Calculated properties

AlB2-type NbB2 [P6/mmm], +1% uniaxial strain along [11-20]; DFT (r2SCAN); calculated band-gap energy 0.0 eV; vs lab value: unstrained NbB2 (P6/mmm): band gap 0 eV (a metal, no gap)
Mo-Co-Ni-Cu compound MoCoNiCu [I-4m2]; DFT-PBEsol; calculated band-gap energy 0.0 eV
Hf-Pt-Sn compound HfPt₂Sn [Fm-3m]; PBEsol+SOC; calculated band-gap energy 0.0 eV
fluorite-type PtAl₂ [Fm-3m], +1.6% (110) biaxial strain; WC; calculated band-gap energy 0.0 eV; vs lab value: unstrained PtAl2 (Fm-3m): band gap 0 eV (a metal, no gap)